Simulation summary

Calculations on orthorhombic strontium chromate [Pnma] (lattice fixed to that of BaCrO₄) with DFT-HSE06 yield a calculated band gap of 4.0 eV. Measurements on unstrained SrCrO4 (P21/c) find a band gap of 2.44 eV (powder, UV-visible diffuse reflectance).
Calculations on rhombohedral ordered SnHgSe₁.₅Te₀.₅ [R3m] with DFT-PBEsol yield a calculated band gap of 0.0 eV.